Within GGA-PBEsol, Cd5HgS2Te4 (No. 156) is found to have an enthalpy of formation of -0.37 eV atom⁻¹. Within SCAN+rVV10, PtTeI2 (No. 11) (remark: doubtful: it includes the strain energy of another functional's geometry) is found to have an enthalpy of formation of -0.48 eV atom⁻¹. RhPtW (No. 129) was studied in GGA-PBEsol, where its enthalpy of formation equals -0.10 eV atom⁻¹. Within LDA, TiZr2Mg (No. 123) is found to have an enthalpy of formation of -0.01 eV atom⁻¹. Within GGA-PBEsol, NiK2Cl4 (No. 123) is found to have an enthalpy of formation of -1.41 eV atom⁻¹. Within r²SCAN, GaInMg2 (No. 123) is found to have an enthalpy of formation of -0.13 eV atom⁻¹. Within r²SCAN, Cu2BaSiS3Se (No. 1) is found to have an enthalpy of formation of -1.04 eV atom⁻¹. IrY (No. 194) was studied in LDA, where its enthalpy of formation equals -0.66 eV atom⁻¹. Experimentally, IrY (Pm-3m) has a formation enthalpy of -0.683 eV/atom (powder, direct synthesis calorimetry at 1473 K). TeAsCl (No. 156) was studied in BEEF-vdW, where its enthalpy of formation equals -0.38 eV atom⁻¹. Within HSE, Sc2Cd2O5 (No. 160) is found to have an enthalpy of formation of -2.44 eV atom⁻¹. Within AM05, TaK3SeTe3 (No. 160) (remark: doubtful: it includes the strain energy of another functional's geometry) is found to have an enthalpy of formation of -0.79 eV atom⁻¹. Within RPA@r2SCAN, Al2CuCo (No. 225) is found to have an enthalpy of formation of -0.31 eV atom⁻¹. Al3CuIr4 (No. 123) was studied in GGA-PBEsol, where its enthalpy of formation equals -0.66 eV atom⁻¹. MoTaTi2C4 (No. 10) was studied in HSE (remark: doubtful: it includes the strain energy of another functional's geometry), where its enthalpy of formation equals -0.73 eV atom⁻¹. Within SevenNet-l3i5 (machine-learned potential), Cr2TaN (No. 65) (remark: doubtful: it relaxed to a cell whose proportions differ from the given one's by over 8%) is found to have an enthalpy of formation of -0.41 eV atom⁻¹. Within HSE, InAg3Mg4 (No. 123) is found to have an enthalpy of formation of -0.19 eV atom⁻¹. La2Cu2GeSn (No. 187) was studied in PET-OMAD-S (machine-learned potential), where its enthalpy of formation equals -0.63 eV atom⁻¹. C2F4S2 (P21/c) was studied in HSE06+D3(BJ) (remark: doubtful: it relaxed to a cell whose proportions differ from the given one's by over 8%), where its enthalpy of formation equals -1.02 eV atom⁻¹. PbHg4S3Se2 (C2/m) was studied in PET-MAD-S 1.6 (machine-learned potential), where its enthalpy of formation equals -0.21 eV atom⁻¹. LiHfIrSn (F-43m) was studied in r²SCAN, where its enthalpy of formation equals -0.84 eV atom⁻¹. Within SCAN, Mo2W2ZrC5 (No. 156) is found to have an enthalpy of formation of -0.10 eV atom⁻¹. InAl2PBi2 (No. 156) was studied in PET-MAD-S 1.6 (machine-learned potential), where its enthalpy of formation equals -0.07 eV atom⁻¹. Cd3Be2STe4 (No. 160) was studied in PET-OMAD-S (machine-learned potential), where its enthalpy of formation equals -0.28 eV atom⁻¹. Within GGA-PBEsol, NaEu4Ba (No. 123) is found to have an enthalpy of formation of 0.06 eV atom⁻¹.